Calculated properties

| crystal | space group | case | measured | functional | remark | result |
|---|---|---|---|---|---|---|
| AgGaS2 | P3m1, trigonal | -3% uniaxial strain along [11-20] | unstrained AgGaS2 (chalcopyrite, I-42d): band gap 2.7 eV (298 K) | r²SCAN | - | calculated direct band gap 1.182 eV |
| C10H34N4Li2O22P4 | P-1, triclinic | - | - | GGA-PBEsol | doubtful: it includes the strain energy of another functional's geometry | enthalpy of formation -0.99 eV per atom |
| AuNi4In | Cmmm, orthorhombic | - | - | r²SCAN | - | average volume per atom 13.1 A^3/atom |
| Zr3TiV2Ge4 | Amm2, orthorhombic | - | - | r²SCAN | - | enthalpy of formation -0.69 eV per atom |
| Pd5Bi | Cmme, orthorhombic | - | - | r2SCAN+SOC | - | density of states within about 0.4 eV of the Fermi energy 0.709 states/eV per atom |
| Sc4TaTiCo6 | I4/mmm, tetragonal | - | - | r²SCAN | doubtful | calculated electronic band gap 0.00 eV |
| Ti2VRuN4 | P-6m2, hexagonal | - | - | DFT-LDA | - | density of states within about 0.2 eV of the Fermi energy 0.350 states/eV per atom |
| YPo | P63/mmc, hexagonal | - | - | rev-vdW-DF2 | - | calculated electronic band gap 0.00 eV |
| MgMnGe | P4/nmm | - | - | DFT-LDA | - | net magnetization 0.59 μB/atom |
| NiPt | Amm2, orthorhombic | -0.5% uniaxial strain along [001] | unstrained Ni0.5Pt0.5 (alloy, Fm-3m): saturation moment per atom 0.22 μB (average moment per atom) | GGA-PBEsol | - | net magnetization 0.54 μB/atom |
| Fe4Co3PtB4 | Amm2, orthorhombic | - | - | PET-OMat-S (machine-learned potential) | - | Voigt–Reuss–Hill shear modulus 96.61 GPa; E_Hill 254.4 GPa; Poisson's ratio ν_H in the Hill approximation 0.317; polycrystalline longitudinal elastic wave velocity v_l 6.178 km/s; v_t (polycrystal) 3.200 km/s; θ_D from the mean sound velocity 505.9 K |
| C3S8 | P-1, triclinic | - | volume 20.98 Å³/atom (diffraction) | DFT-LDA | - | average volume per atom 18.3 A^3/atom |
| C10H16N2S2 | P-1, triclinic | at 1 GPa | - | r2SCAN+D3(BJ) | doubtful | electron band mass 2.25 mₑ |
| Ta5W4 | P-3m1 | - | - | GGA-PBEsol | - | calculated density 18.16 g/cm^3; average nearest-neighbor distance ⟨d_NN⟩ 2.731 Å; length of lattice vector a 4.561 Å; length of lattice vector c 8.328 Å; average nearest-neighbor distance at the 8-coordinate Ta site 2.797 Å |
| Fe2WCSn | P4/mmm | +2% biaxial strain in the (001) plane, other dimensions held | - | BLYP | - | density of states within about 0.2 eV of the Fermi energy 0.620 states/eV per atom; spin polarization around the Fermi energy -50.46 %; maximum atom-resolved spin moment 1.983 μ_B |
| CsHfBr3 | P63/mmc, hexagonal | - | - | MACE-MPA-0 (machine-learned potential) | - | average volume per atom 33.3 A^3/atom |